{"compound": "Ba2LaAu", "space_group": "P4mm", "method": "r²SCAN", "calculated band gap [eV]": 0.00}
{"compound": "S2SnZn", "space_group": "Cm, monoclinic", "system": "2D sheet, 1-layer slab", "method": "HSE06+D3", "calculated band gap [eV]": 2.57}
{"compound": "MgBeSnPbAs4", "space_group": "I-4", "method": "PBE0", "calculated band gap [eV]": 1.48}
{"compound": "Al5Cu4Ni", "space_group": "P4/mmm, tetragonal", "method": "OFR2", "calculated band gap [eV]": 0.00}
{"compound": "O2Zn", "space_group": "Pa-3, cubic", "system": "(001) slab, film thickness 7.3 Å", "measured": "O2Zn (Pa-3): band gap = 4.6 eV (nanostructure, optical absorption)", "method": "GGA-PBEsol", "calculated band gap [eV]": 1.78}
{"compound": "AsPt3Y", "space_group": "I4mm, tetragonal", "system": "(100) slab, film thickness 6.0 Å", "method": "HSE", "calculated band gap [eV]": 0.00}
{"compound": "AgIn2Ni", "space_group": "Imm2, orthorhombic", "method": "HSE", "calculated band gap [eV]": 0.00}
{"compound": "Mn5Fe2Ni3", "space_group": "P4/mmm", "system": "(101) surface, 11.2 Å film", "method": "HSE", "calculated band gap [eV]": 0.00}
{"compound": "Al5Si", "space_group": "P-62m, hexagonal", "system": "(10-10) slab, film thickness 8.4 Å", "method": "r²SCAN+rVV10", "calculated band gap [eV]": 0.00}
{"compound": "C2Hf4N3Zr", "space_group": "C2/m, monoclinic", "method": "r²SCAN+rVV10+SOC", "calculated band gap [eV]": 0.00}
{"compound": "Ag3In", "space_group": "Pmmn, orthorhombic", "system": "(100) slab, film thickness 9.4 Å", "method": "GGA-PBEsol", "calculated band gap [eV]": 0.00}
{"compound": "BeHg9Mg2S6Te6", "space_group": "Cm, monoclinic", "method": "HSE12+SOC", "remark": "doubtful: the k-mesh, or the interpolation on it, may be too coarse", "calculated band gap [eV]": 0.37}